Relaxed structures from a DFT study of CdTe (F-43m) with P on 3.12% of the Te sites (4.5×10²⁰ cm⁻³); periodic array of neutral dopants, at the undoped r2SCAN+rVV10 lattice

They can include metastable forms, forms that only their symmetry keeps from distorting, and reference structures, such as a clean host or a free molecule. Many lattices were held, and may come from another functional.

A doped cell (32 Cd, 1 P and 31 Te atoms), relaxed in r2SCAN on the undoped crystal's lattice:
64
Lattice="13.0339 0 0 0 13.0339 0 0 0 13.0339" pbc="T T T"
Te 1.629 1.63 1.628
Te 8.154 1.63 1.625
Te 4.883 4.882 1.628
Te 11.411 4.881 1.632
Te 8.147 8.147 1.629
Te 1.629 8.151 1.627
Te 4.883 11.412 1.632
Te 11.412 11.413 1.624
Cd 3.253 0.004 3.286
Cd 9.795 0.011 3.277
Cd 6.505 3.245 3.272
Cd 0.004 3.254 3.286
Cd 3.245 6.501 3.274
Cd 9.779 6.512 3.263
Cd 0.012 9.796 3.276
Cd 6.515 9.779 3.264
Te 11.444 1.601 4.927
Te 4.854 1.658 4.922
Te 1.657 4.854 4.923
Te 8.149 4.882 4.894
Te 4.883 8.148 4.894
Te 11.41 8.146 4.893
Te 1.599 11.445 4.928
Te 8.145 11.411 4.893
Cd 6.49 0.005 6.52
Cd 9.803 3.255 6.52
Cd 0.002 6.493 6.52
Cd 6.504 6.502 6.532
Cd 3.256 9.802 6.517
Cd 9.799 9.801 6.531
Cd 0.188 0.194 6.703
Cd 3.091 3.092 6.686
P 1.647 1.642 8.137
Te 8.147 1.63 8.146
Te 4.852 4.854 8.121
Te 1.629 8.147 8.146
Te 8.154 8.15 8.146
Te 11.452 11.451 8.118
Te 11.446 4.847 8.173
Te 4.849 11.444 8.17
Cd 3.079 0.184 9.589
Cd 0.199 3.082 9.585
Cd 9.807 0.006 9.772
Cd 6.491 3.255 9.772
Cd 3.255 6.494 9.774
Cd 9.796 6.497 9.762
Cd 0.005 9.804 9.774
Cd 6.501 9.794 9.761
Te 4.85 1.602 11.366
Te 11.453 1.663 11.354
Te 1.604 4.853 11.368
Te 8.145 4.883 11.399
Te 4.885 8.147 11.399
Te 11.411 8.15 11.398
Te 1.66 11.448 11.363
Te 8.151 11.413 11.397
Cd 0.002 0.006 13.003
Cd 6.501 0.014 13.017
Cd 9.8 3.245 13.008
Cd 3.258 3.256 13.007
Cd 0.01 6.5 13.018
Cd 6.514 6.513 13.03
Cd 3.248 9.798 13.015
Cd 9.778 9.78 13.028
